When Eu3Sb4S9 (space group Pnma) is calculated with PBE+D3, the atomic volume is 23.3 Å³/atom. In the lab, it shows a volume of 24.77 Å³/atom (diffraction). We ran PBE+D3 on wurtzite CdSe (space group P63mc) and found that its atomic volume is 28.6 Å³/atom. Experimentally, it has a volume of 28.05 Å³/atom (diffraction). When PrAlO3 (space group R-3c) is calculated with BEEF-vdW, the atomic volume is 11.1 Å³/atom. As measured, it has a volume of 10.78 Å³/atom (diffraction). We ran PBE+D3 on CdSiO3 (space group P21/c) and found that its atomic volume is 12.9 Å³/atom. As measured, it has a volume of 12.62 Å³/atom (293 K, diffraction). When ZnIn2Te4 (space group I-4) is calculated with revPBE+D3, the atomic volume is 32.3 Å³/atom. We ran r2SCAN+D4 on A15 V3Ge (space group Pm-3n, No. 223) and found that its atomic volume is 13.2 Å³/atom. Experiment gives it a volume of 13.55 Å³/atom (diffraction). We ran optB88-vdW on CoB (space group Pnma) and found that its atomic volume is 7.8 Å³/atom. When it is measured, the volume is 7.86 Å³/atom (diffraction). When C15 LaRu2 (space group Fd-3m, No. 227) is calculated with vdW-DF-cx, the atomic volume is 18.4 Å³/atom. Experimentally, LaRu2 (Fd-3m) has a volume of 19.49 Å³/atom (diffraction). We ran HSE06+D3 on Cs2ZnSn3Se8 (space group P2_12_12_1, No. 19) and found that its atomic volume is 30.9 Å³/atom. Experiment gives Cs2ZnSn3Se8 (P212121) a volume of 32.44 Å³/atom (293 K, diffraction). When Pd2Al (space group Pnma, No. 62) is calculated with revPBE+D3, the atomic volume is 13.9 Å³/atom. When Fe4O5 (space group Cmcm) is calculated with rev-vdW-DF2, the atomic volume is 9.7 Å³/atom. Experiment gives it a volume of 9.94 Å³/atom (diffraction). We ran vdW-DF3-opt2 on CsSCN (space group Pnma) and found that its atomic volume is 25.3 Å³/atom. Measurements on CsSCN (Pnma) find a volume of 26.31 Å³/atom (diffraction). We ran r2SCANh on ScRh3 (space group Pm-3m) and found that its atomic volume is 14.6 Å³/atom. In experiments on it, the volume is 14.93 Å³/atom (diffraction). When layered LiCoO2 (space group R-3m) is calculated with DFT (PBEsol), the atomic volume is 7.9 Å³/atom. Experiment gives it a volume of 8.06 Å³/atom (diffraction). We ran r2SCAN meta-GGA on WB4 (space group P6_3/mmc, No. 194) and found that its atomic volume is 8.3 Å³/atom. When Ca2CuO3 (space group Immm, No. 71) is calculated with vdW-DF-cx, the atomic volume is 12.3 Å³/atom. Measurements on it find a volume of 12.56 Å³/atom (diffraction). We ran BLYP on Mn4Nb2O9 (space group P-3c1, No. 165) and found that its atomic volume is 12.1 Å³/atom. In experiments on it, the volume is 11.74 Å³/atom (diffraction). We ran DFT (PBEsol) on stannite Cu2CdSnSe4 (space group I-42m) and found that its atomic volume is 24.0 Å³/atom. Measurements on it find a volume of 24.26 Å³/atom (diffraction). When D019 YAl3 (space group P6_3/mmc, No. 194) is calculated with revPBE, the atomic volume is 20.1 Å³/atom. We ran HSE06+D3 on CrB-type ZrNi and found that its atomic volume is 15.7 Å³/atom. Measurements on ZrNi (Cmcm) find a volume of 16.65 Å³/atom (diffraction). We ran AM05 on SrBi2Nb2O9 (space group Cmc2_1, No. 36) and found that its atomic volume is 13.9 Å³/atom. Measurements on it find a volume of 13.53 Å³/atom (diffraction). When spinel CdFe2O4 (space group Fd-3m, No. 227) is calculated with PBE+U, the atomic volume is 12.3 Å³/atom. We ran PBE+D3 on geikielite (MgTiO3) (space group R-3, No. 148) and found that its atomic volume is 10.3 Å³/atom. Experimentally, it has a volume of 10.25 Å³/atom (diffraction). We ran r2SCAN0 on xenotime-type ScPO4 and found that its atomic volume is 10.3 Å³/atom. Measurements on ScPO4 (I41/amd) find a volume of 10.50 Å³/atom (diffraction).